Computed values

Compound & Symmetry & System & Functional & Remark & Result & observed \\
\hline
Hf$_2$TlC MAX phase & - & -3% uniaxial strain along [0001] & r2SCAN & - & lattice constant a 3.349 Å; lattice constant c 14.29 Å; density 13.72 g/cm³; mean distance to the nearest neighbour 2.468 Å; shortest distance from Hf to its first shell of neighbours 2.267 Å; longest distance from Hf to its first shell of neighbours 2.267 Å & unstrained Hf2TlC (M2AX (211 MAX phase), P63/mmc): density = 13.65 g/cm³ (theoretical density from lattice parameters); unstrained Hf2TlC (MAX phase, P63/mmc): a = 3.32, c = 14.62 Å \\
ZrCoSi & Pnma & -1.5% biaxial strain in the (100) plane & r2SCAN & - & lattice constant a 6.523 Å; lattice constant b 3.788 Å; lattice constant c 6.968 Å; density 6.877 g/cm³; mean distance to the nearest neighbour 2.427 Å; shortest distance from Co to its first shell of neighbours 2.299 Å & - \\
Sn$_3$Ge$_{12}$Si & P3m1 & - & r2SCAN & - & lattice constant a 4.115 Å; lattice constant c 27.10 Å; density 5.248 g/cm³; mean distance to the nearest neighbour 2.486 Å & - \\
MnB$_4$ & Pnnm & +1.5% uniaxial strain along [100] & r2SCAN & - & lattice constant a 4.664 Å; lattice constant b 5.327 Å; lattice constant c 2.928 Å; density 4.482 g/cm³; mean distance to the nearest neighbour 1.770 Å; shortest distance from B to its first shell of neighbours 1.710 Å & unstrained MnB4 (monoclinic): density = 4.45 g/cm³ (theoretical density) \\
In$_3$Ag$_2$Co$_2$Sb$_3$ & P3m1 & - & r2SCAN & - & lattice constant a 4.200 Å; lattice constant c 13.93 Å; density 8.141 g/cm³; mean distance to the nearest neighbour 2.670 Å; shortest distance from In to its first shell of neighbours 2.643 Å; longest distance from In to its first shell of neighbours 3.125 Å & - \\
Ge3Si4C3 & R3m & - & r2SCAN & - & lattice constant a 3.150 Å; lattice constant c 50.97 Å; density 4.167 g/cm³; mean distance to the nearest neighbour 2.045 Å & - \\
CoNi$_5$O$_8$ & F$\bar{4}$3m & -2% biaxial strain in the (111) plane & PBEsol & doubtful & lattice constant a 7.990 Å; density 6.262 g/cm³; mean distance to the nearest neighbour 1.872 Å; shortest distance from Ni to its first shell of neighbours 1.859 Å; longest distance from Ni to its first shell of neighbours 1.937 Å; strain normal to the (111) plane 2.150 % & - \\
H$_2$NiO$_2$ & P$\bar{3}$m1 & - & rev-vdW-DF2 & - & lattice constant a 3.143 Å; lattice constant c 4.445 Å; density 4.049 g/cm³; mean distance to the nearest neighbour 1.198 Å & a = 3.126, c = 4.605 Å (X-ray powder diffraction), density = 3.95 g/cm³ (theophrastite, calculated from X-ray cell) \\